First-principles data

| formula | symmetry | case | theory | remark | result | experimental value |
|---|---|---|---|---|---|---|
| tetragonal rutile vanadium dioxide | - | - | PBE | - | cell volume per atom 10 A^3/atom | volume 9.77 Å³/atom (diffraction) |
| cubic perovskite barium tin oxide | - | - | rigid-ion Morse (force field) | - | cell volume per atom 14 A^3/atom | volume 13.87 Å³/atom (diffraction) |
| monoclinic hafnium germanate (HfGeO₄) | P2/c | - | optB88-vdW | - | cell volume per atom 13 A^3/atom | HfGeO4 (I41/a): volume 10.34 Å³/atom (diffraction) |
| orthorhombic AlCuTa₂ | Pmmm | (110) face, 4.6 Å thick | PBEsol | - | workfunction 4.8 eV | - |
| hexagonal Cu₂La | P6/mmm | - | PBE+D4 | - | DOS within ~0.2 eV of EF 0.585 states/eV per atom; average electron speed at the Fermi level 5.514 10⁵ m/s | - |
| trigonal Si₃C | P3m1 | boron substituting for carbon, 1 of 9 replaced | PBEsol | - | ΔE_sub -1.2 eV | - |
| β-germanium(IV) nitride | P6₃/m | neutral missing germanium atom, 28-site supercell | WC | - | computed max. energy gap near EF 1.330 eV; computed E_LUMO − E_HOMO 0.000 eV | - |
| tetragonal Cd₂Na₅As₃ | I4/mmm | neutral sodium self-interstitial, 30-site supercell | PBEsol | - | DOS within ~0.4 eV of EF 0.136 states/eV per atom | - |
| CdZnSnO4 | Pmma | neutral Zn vacancy, 28-atom cell | PBE | - | mean radial shift ⟨Δr⟩ of the defect's first neighbours (negative if inward) 0.086 Å; maximum change in position of a host atom 0.136 Å | - |
| orthorhombic Al₇YN₈ | Cmmm | carbon substituting for nitrogen (site 2 of 3), with 6.25% carbon | PBE | doubtful: the moment doesn't fit the electron count, so bands are partly filled on this k-mesh | cell spin magnetic moment 0.751 Bohr magnetons; largest local spin magnetic moment μ_spin 0.257 Bohr magnetons | - |
| cubic Ti₃Sb | - | lead substituting for antimony, 1 of 8 replaced | PBE | - | ΔE_sub 1.2 eV | - |
| trigonal Al₃CuCo | P3m1 | nickel substituting for copper, 1 of 6 replaced | PBE | - | DOS within ~0.4 eV of EF 0.343 states/eV per atom | - |
| tetragonal zirconium dioxide | - | (101) face, 5.9 Å thick | HSE06 | - | computed smallest direct gap 5.558 eV | ZrO2 (tetragonal, P42/nmc): smallest direct gap 5.87 eV (film, nanostructure, 5 nm layers in Al2O3 nanolaminate, Al2O3 absorption subtracted, optical transmission and reflection) |
| orthorhombic silicon carbide (SiC) | Pmm2 | (010) biaxial strain, ε∥ = +2.4% | PBE+D3 | - | DOS within ~0.4 eV of EF 0.143 states/eV per atom | - |
| tetragonal AlCoRhTi | P4mm | - | MACE-MPA-0 (machine-learned potential) | - | bulk modulus K 190 GPa | - |
| rhombohedral LiNaGeTeO₆ | R3 | tin substituting for germanium, 1 of 4 replaced | r2SCAN | - | lattice constant a 5.122 Å; c-axis lattice parameter 15.45 Å; average bond length at the dopant site (6 nearest neighbors) 2.063 Å; relative change in volume per atom 2.659 % | - |
| WMoS2Te2 | Pm | sheet, 1 layer | optB86b-vdW | doubtful | electron affinity 5.0 eV | - |
| Cs2SiF6 | Fm-3m | - | PBEsol | - | formation energy -3.2 eV/atom | formation enthalpy -2801 kJ/mol (298 K) |
| chalcopyrite SnBeAs₂ | - | (110) face, 7.9 Å thick | RPBE | doubtful: it includes the strain energy of another functional's geometry | γ_surf 0.7 J/m2 | - |
| orthorhombic ordered Ga₀.₈Al₀.₂P | Imm2 | (100) face, 7.8 Å thick | PBE+D4 | - | ionisation energy 5.4 eV | - |
| cubic niobium monocarbide (NbC) | F4̄3m | gallium substituting for niobium, 1 of 16 replaced | PBE | - | lattice constant a 4.832 Å; relative change in volume per atom -0.332 % | - |
| α-PbO2-type germania | Pbcn | (001) face, 9.6 Å thick | HSE06@PBE | - | computed smallest direct gap 4.174 eV | bulk GeO2 (rutile, P42/mnm): band gap 4.68 eV (10 K, optical absorption) |
| MgHg2Zn3S6 | Cm | Ga substituting for Zn (site 3 of 3), 1 in 6 | r2SCAN | - | ΔE_sub 1.3 eV | - |
| orthorhombic VTi₂WO₈ | C222 | - | TPSS | doubtful: it includes the strain energy of another functional's geometry | formation energy -2.5 eV/atom | - |
| LiMnS2 | R-3m | (11-20) surface, 7.0 Å film | PBE | not the ground state | ionisation energy 4.7 eV | - |
| monoclinic SnPbO₂ | P2₁/m | sheet, 2-layer slab | PBE | - | electron affinity 2.9 eV | - |
| rhombohedral SnPb₄Se₄Te | R3m | bromine substituting for selenium (site 3 of 4), with 25% bromine | PBEsol | - | lattice constant a 4.264 Å; c-axis lattice parameter 57.22 Å; average bond length at the dopant site (6 nearest neighbors) 3.278 Å; relative change in volume per atom 3.065 % | - |
| trigonal Sn₂GeSe₆ | P3̄1m | sheet, 1L nanosheet | LAK | doubtful: it includes the strain energy of another functional's geometry | formation energy -0.2 eV/atom | - |
| tetragonal SnLiKN₂ | P4̄m2 | indium substituting for tin, with 16.7% indium | PBEsol | doubtful: two programs disagree under PBEsol | cell spin magnetic moment 1 Bohr magnetons | - |
| trigonal Zn₂Cd₃MgO₆ | P3m1 | neutral missing oxygen atom (site 4 of 6), 36-site supercell | r2SCAN | - | mean radial shift ⟨Δr⟩ of the defect's first neighbours (negative if inward) -0.101 Å; maximum change in position of a host atom 0.518 Å | - |
| rhombohedral ordered Sc₀.₇₅In₀.₂₅N | R3̄m | (112̄0) face, 8.0 Å thick | PBE | doubtful: it includes the strain energy of another functional's geometry | γ_surf 2.4 J/m2 | - |
| tetragonal InNaTe₂ | I4/mcm | (101) face, 8.1 Å thick | PET-OMat-S (machine-learned potential) | - | γ_surf 0.3 J/m2 | - |